DFT results

At the CHGNet 0.3.0 (machine-learned potential) level, BaSrTi2O6 (space group P4/mmm) shows an atomic volume of 13 Å³ per atom.

According to r²SCAN, 4H-germanium carbide (space group P63mc) (biaxial ε_∥ = +1%, (0001) plane) has an atomic volume of 12 Å³ per atom.

According to RPBE, Rb4CuPBr3 (space group P-6m2) has an atomic volume of 45 Å³ per atom.

In the lab, BaTiO3 (R3m) shows a volume of 12.84 Å³/atom (diffraction). At the PET-OMat-S (machine-learned potential) level, rhombohedral barium metatitanate shows an atomic volume of 14 Å³ per atom.

In experiments on unstrained SiC (P3m1), the volume is 10.35 Å³/atom (diffraction). At the PET-MAD-S 1.6 (machine-learned potential) level, 14H-SiC (space group P3m1) (+0.8% uniaxial strain along [11-20]) shows an atomic volume of 10 Å³ per atom.

As measured, unstrained CaCO3 (Pnma) has a volume of 11.36 Å³/atom (diffraction). At the PBEsol level, calcium carbonate (CaCO3) (space group Pnma) (biaxial ε_∥ = +0.8%, (001) plane) shows an atomic volume of 12 Å³ per atom.

Experimentally, ZnO (P63mc) has a volume of 11.90 Å³/atom (293 K, diffraction). At the r²SCAN level, body-centered tetragonal zinc monoxide shows an atomic volume of 12 Å³ per atom.

At the rev-vdW-DF2 level, W2Sn2SeTe7 (space group Pm) shows an atomic volume of 29 Å³ per atom.

In experiments on unstrained AgCrS2 (R3m), the volume is 17.93 Å³/atom (4 K, diffraction). At the PBEsol level, silver chromium disulfide (AgCrS2) (space group R3m) (biaxial ε_∥ = -1%, (0001) plane) shows an atomic volume of 17 Å³ per atom.

When unstrained Tl (P63/mmc) is measured, the volume is 28.04 Å³/atom (5 K, diffraction). According to PBEsol, Tl (space group P63/mmc) (+1% biaxial strain in the (0001) plane) (remark: doubtful: the k-mesh, or the interpolation on it, may be too coarse) has an atomic volume of 30 Å³ per atom.

At the GFN1-xTB (tight binding) level, AgCdC12 (space group P6/mmm) shows an atomic volume of 15 Å³ per atom.

At the PBE+D3(BJ) level, K4AgAuBi2 (space group C2/m) (biaxial ε_∥ = +0.5%, (100) plane) shows an atomic volume of 34 Å³ per atom.

At the PET-MAD-S 1.6+D3(BJ) (machine-learned potential) level, HfMoO5 (space group Pm) (uniaxial strain ε = -1.5% along [100]) shows an atomic volume of 13 Å³ per atom.

As measured, unstrained TiAg (P4/mmm) has a volume of 17.17 Å³/atom (diffraction). According to PBEsol, B11 TiAg (uniaxial strain ε = +2.25% along [001]) has an atomic volume of 17 Å³ per atom.

At the r²SCAN level, MnS2 (space group Pa-3) (spins ferromagnetic) shows an atomic volume of 14 Å³ per atom.

According to PET-OMAD-S (machine-learned potential), Ga3N2As (space group I-4m2) (biaxial ε_∥ = -3%, (100) plane) has an atomic volume of 14 Å³ per atom.